Within DFT-PBEsol, neutral V<sub>S</sub> in a sheet of WSSe (supercell of 36 atoms) (remark: doubtful) is found to have an electron affinity of 3.8 eV.

the (11-20) In<sub>2</sub>GaPAs<sub>2</sub> surface in P3m1 (thickness t = 6.3 Å) was studied in DFT-PBE, where its electron affinity equals 4.5 eV.

Within PBE+D3(BJ), a nanosheet of In<sub>2</sub>AlGaSe<sub>2</sub>Te<sub>2</sub> in Pm (2 ML) (remark: doubtful) is found to have an electron affinity of 4.8 eV.

the (1 1 0) SnSeS surface in Imma (thickness t = 8.0 Å) was studied in DFT-PBEsol, where its electron affinity equals 5.1 eV.

A sheet of Zr2S2TeSe was studied in DFT-HSE06, where its electron affinity equals 5.1 eV.

Within revPBE, a nanosheet of HfTiN<sub>2</sub>Cl<sub>2</sub> in P2<sub>1</sub>/m (1-layer) is found to have an electron affinity of 5.3 eV.

A nanosheet of beta-InSe (2 ML) was studied in rev-vdW-DF2, where its electron affinity equals 4.9 eV. Experiment gives InSe (layered, R3m) an electron affinity of 4.45 eV (few layers).

The (001) surface of TiGe2O6 in C2 (17.3 Å film) was studied in DFT (LDA), where its electron affinity equals 4.8 eV.

A nanosheet of WMo<sub>3</sub>S<sub>8</sub> in Cm (1-layer) was studied in DFT-PBE, where its electron affinity equals 4.2 eV.

the (11-20) CuPt-ordered GaAlAs<sub>2</sub> surface in R3m (thickness t = 8.0 Å) was studied in HSE06@PBE, where its electron affinity equals 3.9 eV.

The (111) surface of CaF2 in Fm-3m (15.7 Å film) was studied in DFT-r2SCAN, where its electron affinity equals 0.9 eV.

Within DFT-PBE, the (0 0 1) orthorhombic SrSnO<sub>3</sub> surface in Pnma (thickness t = 11.6 Å) is found to have an electron affinity of 4.6 eV.

Within DFT (LDA), a nanosheet of ZrSe<sub>3</sub> in P2<sub>1</sub>/m (1-layer) is found to have an electron affinity of 5.2 eV.

A sheet of Ge4S2SeTe in Pm (2 layers) was studied in rev-vdW-DF2 (remark: doubtful), where its electron affinity equals 3.9 eV.

Within DFT-PBE, the (11-20) Li<sub>2</sub>NbBiO<sub>6</sub> surface in R-3 (thickness t = 5.3 Å) is found to have an electron affinity of 5.7 eV.

Within PBE+D3(BJ), the (11-20) surface of Ga2AlPAs2 in P3m1 (7.9 Å film) is found to have an electron affinity of 4.1 eV.

The (11-20) surface of CaGaAl2As in P3m1 (4.2 Å film) was studied in DFT-PBE, where its electron affinity equals 3.6 eV.

the (1 0 0) antiferrodistortive SrTiO<sub>3</sub> surface (thickness t = 11.1 Å) was studied in DFT-PBEsol, where its electron affinity equals 3.8 eV. When SrTiO3 (Pm-3m) is measured, the electron affinity is 3.9 eV.

Within DFT-PBE, the (1 1 0) YScInN<sub>3</sub> surface in I4mm (thickness t = 9.4 Å) is found to have an electron affinity of 2.8 eV.

Within rSCAN, a sheet of ScAsSeTe2 (remark: doubtful) is found to have an electron affinity of 5.3 eV.

The (11-20) surface of PbSiC2 in P3m1 (6.8 Å film) was studied in rSCAN, where its electron affinity equals 4.7 eV.

Within DFT-PBE, the (1 0 0) KMgBi surface in P4/nmm (thickness t = 9.7 Å) is found to have an electron affinity of 2.9 eV.

The (11-20) surface of Pb4SnSeTe4 in R3m (4.6 Å film) was studied in DFT-PBE, where its electron affinity equals 3.6 eV.

the (11-20) Ga<sub>2</sub>BSbAs<sub>2</sub> surface in P3m1 (thickness t = 9.7 Å) was studied in DFT (LDA), where its electron affinity equals 4.5 eV.

the (11-20) O3-NaCoO<sub>2</sub> surface in R-3m (thickness t = 7.2 Å) was studied in PBE+U, where its electron affinity equals 2.7 eV.

Within vdW-DF-cx, the (0 0 1) HfO<sub>2</sub> surface in Pbca (thickness t = 15.1 Å) is found to have an electron affinity of 3.8 eV. As measured, HfO2 (phase not stated) has an electron affinity of 2.7 eV.

the (0 0 1) SiGe surface in Pmma (5.5-Å-thick slab passivated with hydrogen) was studied in HSE06@PBE, where its electron affinity equals 3.0 eV.

Within HSE06@PBE, the (11-20) rhombohedral GeSe surface (thickness t = 21.5 Å) is found to have an electron affinity of 4.1 eV. Experiment gives GeSe (Pnma) an electron affinity of 4.27 eV (ionisation energy less the band gap).

The (001) surface of cubic RbBH4 in F-43m (10.4 Å film) was studied in PBE+D3, where its electron affinity equals 0.9 eV.

Within DFT-HSE06, a thin (100)-oriented layer of MgZn<sub>2</sub>Te<sub>3</sub> (t<sub>film</sub> ≈ 11 Å, surface ∥ parent {110}_cubic) is found to have an electron affinity of 3.1 eV.

Within MS2, a nanosheet of CrSBr in Pmmn (2 ML) is found to have an electron affinity of 5.0 eV.

Within rSCAN, the (11-20) surface of Al2NP in P3m1 (5.2 Å film) is found to have an electron affinity of 3.8 eV.